DFT results

| compound | space group | system | functional | remark | result | observed |
|---|---|---|---|---|---|---|
| Cr3HfCN3 | P4/mmm | - | rVV10 | - | energy of formation -0.53 eV/atom | - |
| hexagonal uranous-uranic oxide | - | - | BEEF-vdW | - | net moment 0.18 μB/atom | - |
| Au6In5Bi | R32 | +4.5% axial strain in the [1-100] direction | r²SCAN+SOC | - | calculated band gap 0.00 eV | - |
| CrAu2 | Pnma | under an applied pressure of 3 GPa | DFT (r2SCAN) | - | net moment 0.00 μB/atom | - |
| Li2HfBr6 | P-31m | - | vdW-DF | - | energy of formation -1.86 eV/atom | - |
| Ag2CuIn2 | I4/mmm | - | hybrid DFT (HSE06) | - | calculated band gap 0.00 eV | - |
| Ba2SrWO6 | C2/m | +0.75% biaxial strain in the (010) plane | hybrid DFT (HSE06) | - | calculated band gap 4.30 eV | - |
| Be2Mg3Se2Te3 | R3m | - | HSEsol | - | calculated band gap 2.18 eV | - |
| Sc2AlSe | R3m | - | DFT (r2SCAN) | - | volume 21.4 Å³/atom | - |
| Hg3ZnTe4 | Amm2 | - | Stillinger-Weber (force field) | - | bulk modulus 45 GPa | - |
| HfNi2Si2 | I4/mmm | +1% axial strain in the [110] direction | TPSS | - | density of states within about 0.2 eV of the Fermi level 0.504 states/eV per atom | - |
| TiFeSi | P63/mmc | - | PET-OMat-S (machine-learned potential) | - | shear modulus (Hill average) 25.85 GPa; Young's modulus (Hill average) 73.54 GPa; elastic constant C11 242.1 GPa; elastic constant C12 173.4 GPa; elastic constant C13 121.3 GPa; elastic constant C33 167.0 GPa | - |
| C7H3ClN2O2 | P-1 | at 1.5 GPa | r²SCAN+D3(BJ)-ATM | doubtful | hole mass (harmonic mean over directions) 3.529 m_e | - |
| Cu4ZnSn | C2/m | - | DFT (r2SCAN) | - | volume 13.7 Å³/atom | - |
| ZrSn3S7Te | P3m1 | - | PET-MAD-S 1.6 (machine-learned potential) | doubtful: it includes the strain energy of another functional's geometry | energy of formation -0.77 eV/atom | - |
| C14H4S12 | P-1 | -1.2% biaxial strain in the (010) plane | r²SCAN+D3(BJ) | - | longest distance from H to its first shell of neighbours 1.083 Å; strain normal to the (010) plane 1.065 % | - |
| LaCoNiGa5 | C2/c | - | DFT (r2SCAN) | - | density of states within about 0.4 eV of the Fermi level 0.388 states/eV per atom; energy relative to the Imm2 order -1.065 meV/atom | - |
| HfZr2S3Se3 | Cm | ε_biax = -0.8% in the (001) plane | HSE03 | - | calculated smallest direct gap 1.336 eV | - |
| CrMg2AuN | P4/mmm | - | hybrid DFT (HSE06) | not the ground state | calculated band gap 0.00 eV | - |
| TaNbPdS6 | Cm | - | DFT (r2SCAN) | - | density of states within about 0.2 eV of the Fermi level 0.118 states/eV per atom | - |
| URh2Si2 | I4/mmm | +3.6% biaxial strain in the (110) plane | DFT-PBEsol | - | calculated band gap 0.00 eV | - |
| cubic SrTaO3 | - | (110) in-plane biaxial strain of +4.5%, no out-of-plane cell relaxation | PET-MAD-S 1.6 (machine-learned potential) | - | energy relative to the unstrained cell 60.86 meV/atom; mean in-plane stress, positive in tension 14.92 GPa | - |
| TiSn3SSe7 | Pm | ε_biax = -1.6% in the (001) plane | r²SCAN+D3(BJ) | - | density of states within about 0.4 eV of the Fermi level 0.262 states/eV per atom; energy relative to the unstrained cell 5.021 meV/atom; mean in-plane stress, positive in tension -2.056 GPa | - |
| La6MoO12 | R-3 | - | hybrid DFT (HSE06) | - | density 6.175 g/cm³; mean distance to the nearest neighbour 2.180 Å; lattice constant a 10.26 Å; lattice constant c 9.917 Å; mean distance from the La site to its 6 nearest neighbours 2.450 Å | - |
| elemental bromine (Br) | Cmce | under an applied pressure of 2 GPa | r²SCAN+rVV10 | doubtful | hole mass (harmonic mean over directions) 2.314 m_e | - |
| PdGaBr6 | P-1 | - | PET-MAD-S 1.6 (machine-learned potential) | doubtful | shear modulus (Hill average) 14.57 GPa; Young's modulus (Hill average) 37.81 GPa; Poisson's ratio (Hill average) 0.297; longitudinal speed of sound in a polycrystal 3.098 km/s; transverse speed of sound in a polycrystal 1.665 km/s; elastic Debye temperature 187.1 K | - |
| LuNiGa5 | P4/mmm | - | DFT (r2SCAN) | - | density of states within about 0.2 eV of the Fermi level 0.346 states/eV per atom; shear modulus (Hill average) 50.82 GPa; Young's modulus (Hill average) 129.1 GPa; elastic constant C11 183.9 GPa; elastic constant C12 32.39 GPa; elastic constant C13 58.83 GPa | - |
| NbCo5 | Cmmm | spins alternating (100) planes | PBEsol+SOC | - | density of states within about 0.4 eV of the Fermi level 1.611 states/eV per atom; largest spin moment on one atom 0.006 μB; energy relative to the ferromagnetic start 39.15 meV per Co atom | - |
| Al6PSb5 | Pmmm | at 1.5 GPa | BEEF-vdW | - | density of states within about 0.4 eV of the Fermi level 0.487 states/eV per atom | - |
| magnesium wolframate (MgWO4) | I41/a | - | DFT-PBEsol | without LO-TO splitting | top optical phonon 880 cm-1 | MgWO4 (wolframite, P2/c): highest zone-centre phonon 916.8 cm⁻¹ (single crystal, Raman scattering) |
| C6H11NO2 | P-1 | +1% uniaxial strain along [010] | r²SCAN+D3(BJ)-ATM | doubtful: a label or description may not fit the structure that was computed | calculated band gap 5.36 eV | - |
| Sn5SSe3Te | I4mm | +1% axial strain in the [001] direction | HSE03 | - | calculated smallest direct gap 0.226 eV | - |